HSE06 run on Li2ZnGe (F-43m) finished: volume = 14 Å³ per atom [experimental value: volume = 14.28 Å³/atom (diffraction)]
PBE run on Y5Sn3 (P63/mcm) finished: volume = 29 Å³ per atom [experimental value: volume = 28.03 Å³/atom (diffraction)]
r²SCAN run on Pt2Si (I4/mmm) finished: volume = 16 Å³ per atom [experimental value: volume = 15.49 Å³/atom (diffraction)]
AM05 run on alpha-sodium thioantimonate finished: volume = 24 Å³ per atom [experimental value: volume = 23.39 Å³/atom (diffraction)]
RPBE run on orthorhombic chromium monoboride finished: volume = 8 Å³ per atom [experimental value: volume = 8.55 Å³/atom (diffraction)]
r2SCAN+D3 run on tetragonal strontium tungstate finished: volume = 14 Å³ per atom
optB86b-vdW run on CsS2Sb (No. 14) finished: volume = 32 Å³ per atom [experimental value: volume = 32.64 Å³/atom (diffraction)]
r²SCAN run on rock-salt indium monotelluride finished: volume = 30 Å³ per atom [experimental value: volume = 29.22 Å³/atom (diffraction)]
RPBE run on potassium metasilicate (No. 14) (remark: it relaxed far from the starting structure) finished: volume = 19 Å³ per atom [experimental value: volume = 16.80 Å³/atom (diffraction)]
r2SCAN+D4 run on MnPS3 (C2/m) finished: volume = 20 Å³ per atom
BLYP run on AlB2-type zirconium diboride (No. 191) finished: volume = 11 Å³ per atom [experimental value: volume = 10.18 Å³/atom (diffraction)]
r2SCAN+U run on α-Fe2O3 (R-3c) finished: volume = 10 Å³ per atom [experimental value: volume = 10.06 Å³/atom (diffraction)]